With r²SCAN+SOC, we obtain for orthorhombic RuSi (ruthenium monosilicide) in Pnma a theoretical bandgap energy of 0.00 eV. Experiment gives RuSi (P213) a band gap of 0.26 eV (electrical transport). Calculations on RbCaBr3 in Pm-3m with QSGW yield a theoretical bandgap energy of 7.49 eV. With DFT-HSE06, we obtain for triclinic Ra₃Sr₃Te₂O₄ in P-1 a theoretical bandgap energy of 2.54 eV. With DFT-HSE06, we obtain for orthorhombic ordered Ba₀.₅Ca₀.₅NbB₄ in Immm a theoretical bandgap energy of 0.00 eV. With rMS-RPBEl, we obtain for Cu2ZnI4 in I-42m (+2% uniaxial strain along [100], other dimensions held) a theoretical bandgap energy of 1.91 eV. When Cu2ZnI4 (I-42m) is measured, the band gap is 3.1 eV (film, optical absorption). Calculations on AuZn3 in Pm-3m (on the lattice of AuNi3) with DFT-HSE06 yield a theoretical bandgap energy of 0.00 eV. In experiments on unstrained AuZn3 (primitive cubic, Pm-3n), the band gap is 0 eV (a metal, no gap). Calculations on tetragonal Au₃InSb₂ in I4/mmm (shear strain of +1.8% between the [100] and [001] directions) with r²SCAN+D4 yield a theoretical bandgap energy of 0.00 eV. With DFT-HSE06, we obtain for tetragonal ordered Mg₀.₅Cd₀.₅Se in P-4m2 a theoretical bandgap energy of 2.47 eV. Calculations on orthorhombic ordered Mg₀.₅Zn₀.₅Se in Pmma with DFT-HSE06 yield a theoretical bandgap energy of 2.59 eV. Calculations on monoclinic ordered BiTa₀.₅Nb₀.₅O₄ in P2 with r²SCAN+D3(BJ) yield a theoretical bandgap energy of 2.71 eV. With TASK, we obtain for tetragonal BaCrNiAs₂ in I-4m2 (remark: doubtful) a theoretical bandgap energy of 0.00 eV. Calculations on tetragonal ordered AlP₀.₂₅As₀.₅Sb₀.₂₅ in P-42m (uniaxial strain ∥ [110]: +2.4%, transverse dimensions constant) with DFT (LDA) yield a theoretical bandgap energy of 0.51 eV. Calculations on Ca2PbBr6 in C2/m (+2.4% biaxial strain in the (001) plane) with DFT (LDA) yield a theoretical bandgap energy of 3.14 eV. Calculations on SnPbSi in P3m1 with DFT-PBEsol yield a theoretical bandgap energy of 0.00 eV. Calculations on triclinic CaAgGaSe₂S in P1 with DFT-HSE06 yield a theoretical bandgap energy of 2.19 eV. With rVV10, we obtain for WMo3Se7Te in P3m1 (at 4.5 GPa) a theoretical bandgap energy of 0.45 eV. Calculations on tetragonal Cs₂PoI₆ in I4/m with DFT-HSE06 yield a theoretical bandgap energy of 2.07 eV. With AM05, we obtain for cubic ordered Mn₃In₀.₅Ga₀.₅C in Fm-3m a theoretical bandgap energy of 0.00 eV. With DFT-HSE06, we obtain for tetragonal ordered CaSe₀.₅Te₀.₅ in P4/mmm a theoretical bandgap energy of 2.57 eV. With DFT-HSE06, we obtain for Mg3Ga2O6 in R3m a theoretical bandgap energy of 4.21 eV. With B3LYP, we obtain for ScAl5N6 in P31m a theoretical bandgap energy of 5.70 eV. With MS-PBEl, we obtain for hexagonal CaCu₃B₂ in P6/mmm a theoretical bandgap energy of 0.00 eV. Calculations on tetragonal MgAuZn₂Se₄ in I-42m ((001) in-plane biaxial strain of +2.4%) with r²SCAN+SOC yield a theoretical bandgap energy of 0.00 eV. Calculations on orthorhombic ordered Hf₀.₅Ti₀.₅PdW in Imm2 (+2.25% strain applied along the [010] axis) with rev-vdW-DF2 yield a theoretical bandgap energy of 0.00 eV. Calculations on tetragonal Si₄C₃Ge in I-42m with SCAN0 yield a theoretical bandgap energy of 1.65 eV. Calculations on CuAu-ordered Ga₀.₅Al₀.₅N in P-4m2 (shear strain of +2.25% between the [100] and [001] directions) with TASK yield a theoretical bandgap energy of 4.11 eV. With evGW0@r²SCAN, we obtain for bismuthinite (bismuth(III) sulfide) in Pnma ((100) in-plane biaxial strain of +0.75%) a theoretical bandgap energy of 1.92 eV. As measured, unstrained Bi2S3 (Pnma) has a band gap of 1.3 eV (direct). Calculations on scheelite-type yttrium orthovanadate with DFT-HSE06 yield a theoretical bandgap energy of 4.49 eV. Measurements on YVO4 (zircon, I41/amd) find a band gap of 3.8 eV (single crystal, optical absorption and reflectance). With PBE0, we obtain for cubic spinel cadmium indate (uniaxial strain ∥ [001]: +1%, transverse dimensions constant) a theoretical bandgap energy of 3.18 eV. Calculations on orthorhombic La₂PtGa₃ in Imm2 with DFT-HSE06 yield a theoretical bandgap energy of 0.00 eV. With AM05, we obtain for rhombohedral Pt₃Ga in R-3m a theoretical bandgap energy of 0.00 eV. Calculations on hexagonal ordered AuZn₂Ge₀.₅Si₀.₅ in P-6m2 with r²SCAN+D3(BJ) yield a theoretical bandgap energy of 0.00 eV.